Simulation summary

Compound; Space group; Case; Theory; Remark; Mean atomic volume [Å3/atom]; measured
tetragonal BaSrBi; I4/mmm, #139; -1% biaxial strain parallel to (001); SevenNet-0 (machine-learned potential); -; 42.6; -
monoclinic CuIn2Sn2; C2/c, #15; +1% biaxial strain parallel to (100); SevenNet-l3i5 (machine-learned potential); -; 24.5; -
TiNbRu2; Fm-3m; -; PET-MAD-S 1.6 (machine-learned potential); -; 15.4; -
cubic Ga4As3N; P-43m, #215; -; GFN1-xTB (tight binding); -; 20.9; -
cubic barium zirconate; Pm-3m, #221; -; MACE-MPA-0 (machine-learned potential); -; 15.4; volume = 14.73 Å³/atom (diffraction)
rhombohedral Ga3Al4P7; R3m, #160; R3m ordered phase, 29% dissimilar pairs; DFT-PBEsol; -; 20.3; -
hexagonal Li3CoAl9Si5; P-62m, #189; -; DFT-PBE; -; 16.1; -
monoclinic PtNiSi2; P2_1, #4; -; CHGNet 0.3.0 (machine-learned potential); -; 14.0; -
NaAgZnO2; I4mm; at 7.5 GPa; PET-OMAD-S (machine-learned potential); -; 12.9; -
tetragonal CaHg2Sb2; I4/mmm, #139; at 8 GPa; PET-MAD-S 1.6 (machine-learned potential); doubtful: it relaxed to a cell whose proportions differ from the given one's by over 8%; 25.3; -
cubic CuAlCr4S8; F-43m, #216; +1.5% biaxial strain parallel to (001); DFT-PBE; -; 17.9; -
orthorhombic ordered Sn0.3Ge0.3Si0.4; Imm2, #44; +1.5% biaxial strain parallel to (001); DFT-PBE; -; 26.2; -
B2 NbRu; Pm-3m; -; DFT-PBE; -; 16.0; volume = 16.14 Å³/atom (diffraction)
triclinic nickel metavanadate; -; uniaxially strained by -1% along [001]; PET-OMat-S (machine-learned potential); -; 11.4; unstrained NiV2O6 (P-1): volume = 10.88 Å³/atom (diffraction)
orthorhombic ordered Ta0.25Nb0.75N; Imm2, #44; -; revPBE; -; 11.1; -
tetragonal Sr2HfTiO6; P4/mmm, #123; -; PET-MAD-S 1.6 (machine-learned potential); -; 12.9; -
TaTi2Al6; C222; -; SCAN; -; 16.4; -
orthorhombic MgFeGeO4; Pnma, #62; -; PBE+U; -; 11.7; -
monoclinic ordered Mg0.5Zn0.5S; Cm, #8; +1.2% biaxial strain parallel to (001); DFT-PBE; -; 21.9; -
orthorhombic WMoIrCoCu4; Amm2, #38; -1% biaxial strain parallel to (001); DFT-PBEsol; -; 12.6; -
Cs2ReCl6; Fm-3m; -; RPBE; -; 36.0; volume = 29.96 Å³/atom (diffraction)
KLiH2O2; Amm2; at 6 GPa; DFT-PBE; -; 10.7; -
rhombohedral NaZn2BO3F2; R32, #155; at 5 GPa; DFT-PBEsol; -; 11.3; -
L10 NiCo; -; -; DFT-PBEsol; -; 10.4; -